We ran PBE on rock-salt neodymium monosulfide (uniaxial strain ε = -1.2% along [001]) (remark: without LO-TO splitting) and found that its maximum zone-center phonon frequency (no LO-TO splitting) is 257 1/cm.
When ZnGeN2 (R3m) is calculated with PBE+D3(BJ) (remark: without LO-TO splitting), the maximum zone-center phonon frequency (no LO-TO splitting) is 742 1/cm. In the lab, ZnGeN2 (Pna21) shows a highest zone-centre phonon of 785.9 cm⁻¹ (single crystal, polarized micro-Raman).
When SnSi3 (R3m) is calculated with GFN1-xTB (tight binding) (remark: without LO-TO splitting), the maximum zone-center phonon frequency (no LO-TO splitting) is 458 1/cm.
We ran PET-OMAD-S (machine-learned potential) on ScGaO₃ (R3c) (at the lattice parameters of InGaO₃) (remark: without LO-TO splitting) and found that its maximum zone-center phonon frequency (no LO-TO splitting) is 595 1/cm.
We ran rev-vdW-DF2 on WMoTe₄ (P-6m2) (at 1.5 gigapascals) (remark: without LO-TO splitting) and found that its maximum zone-center phonon frequency (no LO-TO splitting) is 286 1/cm.
We ran PET-OMat-S (machine-learned potential) on Th₅Sn₃ (P6₃/mcm) (remark: without LO-TO splitting) and found that its maximum zone-center phonon frequency (no LO-TO splitting) is 147 1/cm.
We ran EAM (force field) on PtAu (P-6m2) (+2.25% biaxial strain in (0001), no Poisson relaxation) (remark: without LO-TO splitting) and found that its maximum zone-center phonon frequency (no LO-TO splitting) is 119 1/cm.
When TaAl₃ (tantalum trialuminide) (Cmmm) is calculated with PET-OMat-S (machine-learned potential) (remark: without LO-TO splitting), the maximum zone-center phonon frequency (no LO-TO splitting) is 347 1/cm.
When LuTlSe₂ (R-3m) is calculated with PET-OMat-S (machine-learned potential) (remark: without LO-TO splitting), the maximum zone-center phonon frequency (no LO-TO splitting) is 159 1/cm.
When TaNbCN (P3m1) is calculated with PET-OMat-S (machine-learned potential) (remark: without LO-TO splitting), the maximum zone-center phonon frequency (no LO-TO splitting) is 595 1/cm.
We ran LDA on InScN₂ (P3m1) (remark: without LO-TO splitting) and found that its maximum zone-center phonon frequency (no LO-TO splitting) is 575 1/cm.
We ran PBEsol on 4H-zinc selenide (P6₃mc) (remark: without LO-TO splitting) and found that its maximum zone-center phonon frequency (no LO-TO splitting) is 235 1/cm. As measured, ZnSe (zinc blende, F-43m) has a highest zone-centre phonon of 205 cm⁻¹ (powder, 300 K, Raman scattering).